When a two-dimensional (2D) nanosheet of GeSSe [P3m1, #156] (layer count 1) is calculated with PBEsol+D3(BJ), the energy of cleavage is 0.58 J m-2.
When Bi substituting for Pb (next to 3 S and 3 Se) in Pb5S2Se3 [C2/m] (1 in 15) is calculated with DFT (PBEsol) (remark: doubtful: it includes the strain energy of another functional's geometry), the ΔE_sub is 0.80 eV.
We ran HSE06 hybrid DFT on tetragonal hafnium oxide and found that its theoretical band gap Eg is 6.33 eV. Experimentally, HfO2 (monoclinic, P21/c) has a band gap of 5.8 eV.
When a neutral vacant Sn site in GeSnO₄ [P2₁/c, #14] (vs. pure elements, 36 atoms/cell) is calculated with r2SCAN meta-GGA (remark: doubtful: it includes the strain energy of another functional's geometry), the defect formation energy is 12.14 eV.
We ran PBEsol+D3(BJ) on Al₂AsI [Cm, #8] and found that its electronic DOS in a window of about ±0.4 eV centered on the Fermi energy is 0.135 states/eV per atom.
When the (110) facet of MgV₂O₆ (magnesium metavanadate) [C2/m, #12] (film 6.4 angstroms in thickness) is calculated with PBE+U (remark: doubtful: it includes the strain energy of another functional's geometry), the surface energy σ is 0.51 J m-2.
We ran r²SCAN+rVV10 on GeSb₂Se₂Te₂ [R3m, #160] and found that its average electron effective mass is 0.17 m0.
When MgZnSe2 [P3m1] is calculated with DFT (PBE), the hole effective mass (harmonic mean over directions) is 0.355 m0, the isotropic shear modulus μ (Hill approximation) is 19.83 GPa, the Hill-averaged Young's modulus is 52.56 GPa, the C11 is 78.26 GPa and the C12 is 38.77 GPa.
We ran SCAN on Sc₂O₃ (scandium oxide) [Pbcn, #60] and found that its average electron effective mass is 1.41 m0.
We ran r2SCAN meta-GGA on the (11-20) facet of NaYS₂ (sodium yttrium sulfide) [R-3m, #166] (film 9.8 angstroms in thickness) and found that its E_vac − E_VBM is 4.91 eV.
We ran DFT (PBE) on a Bi-for-Nb substitution (next to 3 C and 2 N) in Nb₃VC₂N₂ [P-6m2, #187] (16.7% Bi doping) (remark: doubtful) and found that its total magnetic moment per cell is 0.590 μB and its max. atomic spin moment ms is 0.442 μB.
When neutral antisite Ga on the Au sublattice in AuInGa [F-43m, #216] (vs. pure elements, 24 atoms/cell) is calculated with PET-MAD-S 1.6 (machine-learned potential), the defect formation energy is 0.83 eV.
When a sheet of TaTi2Se6 [C2/m] (2 layers) is calculated with r²SCAN+rVV10, the WF is 5.19 eV.
When a Hg-for-Sc substitution (6-fold site) in ScGaO₃ [Cm, #8] (sublattice concentration 1/6) is calculated with DFT (PBE), the ΔE_sub is 8.99 eV.
When TaMo2ReS8 [Pmm2] is calculated with r²SCAN+rVV10, the unit-cell edge length a is 3.187 Å, the unit-cell edge length b is 12.44 Å and the c-axis length is 5.521 Å.
When the (100) facet of CuTiGe [Cmcm, #63] (film 3.8 angstroms in thickness) is calculated with DFT (PBEsol), the electronic DOS in a window of about ±0.2 eV centered on the Fermi energy is 0.715 states/eV per atom.
When the (11-20) facet of MgSnAs₂ [R3m, #160] (film 4.3 angstroms in thickness) is calculated with DFT (PBEsol), the E_vac − E_VBM is 5.42 eV.
We ran DFT-LDA on a neutral Ga vacancy in a sheet of GaSe (64-atom cell) and found that its total magnetic moment per cell is 0.990 μB and its max. atomic spin moment ms is 0.232 μB.
We ran MACE-MPA-0 (machine-learned potential) on a neutral vacant C site (next to 4 Ti and 2 V) in TiVC₂ [P4/mmm, #123] (vs. pure elements, 32 atoms/cell) and found that its defect formation energy is 0.26 eV.
We ran WC on In₂Al₃Ga₅N₁₀ [Pm, #6] (remark: doubtful: it includes the strain energy of another functional's geometry) and found that its alloy formation enthalpy from the R-3m parent compounds InAl₄N₅ and InGa₄N₅ is 15.82 meV atom⁻¹.
We ran DFT (PBEsol) on a neutral vacant Zn site in Mg₂ZnO₃ [P-3m1, #164] (24-atom supercell) and found that its total magnetic moment per cell is 2 μB and its max. atomic spin moment ms is 0.218 μB.
We ran r2SCAN meta-GGA on the (010) surface of In2GaN2As [Imm2] (5.6 Å film) and found that its WF is 4.32 eV.
We ran SCAN on Cd₃S₂Se [Cm, #8] (remark: doubtful: it includes the strain energy of another functional's geometry) and found that its ΔEf is -0.74 eV atom⁻¹.
We ran DFT (PBE) on Co₂Cu [C2/m, #12] and found that its unit-cell edge length a is 9.373 Å, its unit-cell edge length b is 2.557 Å, its c-axis length is 5.842 Å, its calculated density is 8.929 g/cm3, its mean nearest-neighbour distance is 2.451 Å and its conventional unit cell angle β is 105.5 deg.
We ran PET-OMat-S (machine-learned potential) on tetragonal WSi2 [I4/mmm] and found that its volume is 13.7 Å³ per atom. Experimentally, it has a volume of 13.48 Å³/atom (diffraction).
We ran DFT (PBE) on TaW₂CN₂ [Cm, #8] and found that its electronic DOS in a window of about ±0.4 eV centered on the Fermi energy is 0.281 states/eV per atom.
We ran DFT (PBE) on the (110) facet of zinc-blende aluminum arsenide (film 22.3 angstroms in thickness) and found that its E_vac − E_VBM is 5.30 eV. When AlAs (F-43m) is measured, the ionisation energy is 6 eV.
We ran r2SCAN meta-GGA on Y₃AlO₆ [Cmc2₁, #36] and found that its ΔEf is -3.80 eV atom⁻¹.
We ran DFT (PBE) on the (11-20) facet of MgZn₂S₂Se [P3m1, #156] (film 4.0 angstroms in thickness) and found that its theoretical band gap Eg is 2.75 eV.
We ran DFT (PBE) on the (010) facet of TiSnO₄ [Cmmm, #65] (film 13.4 angstroms in thickness) and found that its mean nearest-neighbour distance is 1.979 Å, its slab thickness between the outermost nuclei is 12.66 Å and its shortest interatomic distance is 1.858 Å.
When a Cu-for-Mg substitution in MgHf₂N₃I [P4/mmm, #123] (sublattice concentration 1/4) is calculated with DFT (PBEsol) (remark: doubtful), the electronic DOS in a window of about ±0.4 eV centered on the Fermi energy is 0.192 states/eV per atom.
When the (100) facet of SrCaTi₂O₆ [I-42m, #121] (film 8.1 angstroms in thickness) is calculated with DFT (PBEsol), the surface energy σ is 1.08 J m-2.